Compound  Symmetry  Case  Theory  Remark  Result  observed
MgZnSn2Sb4  I-4  -  MACE-MPA-0 (machine-learned potential)  -  VRH shear modulus G 12.45 GPa; Hill-averaged Young's modulus 34.03 GPa; elastic tensor component C11 51.16 GPa; elastic tensor component C12 36.14 GPa; elastic tensor component C13 38.09 GPa; elastic tensor component C33 56.78 GPa  -
HfTiCSi  R3m, #160  at p = 6 GPa  DFT-PBEsol  -  DOS near EF (about ±0.2 eV) 0.371 states/eV per atom; average vF 5.062 10⁵ m/s  -
GaFe3  I4/mmm, #139  -  DFT-PBEsol  not the ground state  DOS near EF (about ±0.2 eV) 1.119 states/eV per atom; average vF 1.890 10⁵ m/s; electron spin polarization in an energy window around EF 33.08 %; largest atomic spin magnetic moment 1.740 μ_B  GaFe3 (Fm-3m): ordered moment 2.5 μB (for Fe)
FeCr3Na4O8  C2, #5  -  PBE+U  -  formation enthalpy -2.15 eV atom⁻¹  -
germanium(II) fluoride  Pnma, #62  -  rev-vdW-DF2  -  calculated lowest direct bandgap 4.421 eV  -
AlY3N4  R-3m, #166  -  DFT-HSE06  -  calculated lowest direct bandgap 2.247 eV  -
WMo3S8  P63/mmc  -  GFN1-xTB (tight binding)  doubtful: it relaxed to a cell whose proportions differ from the given one's by over 8%  conduction-band effective mass 0.78 m₀  -
TaWS3Se  P3m1, #156  -  PBE+D3(BJ)  -  calculated density 7.984 g cm⁻³; nearest-neighbor distance averaged over all atoms 2.458 Å; lattice constant a 3.256 Å; lattice parameter c 12.23 Å; mean distance between the tantalum site and the 6 closest atoms 2.509 Å  -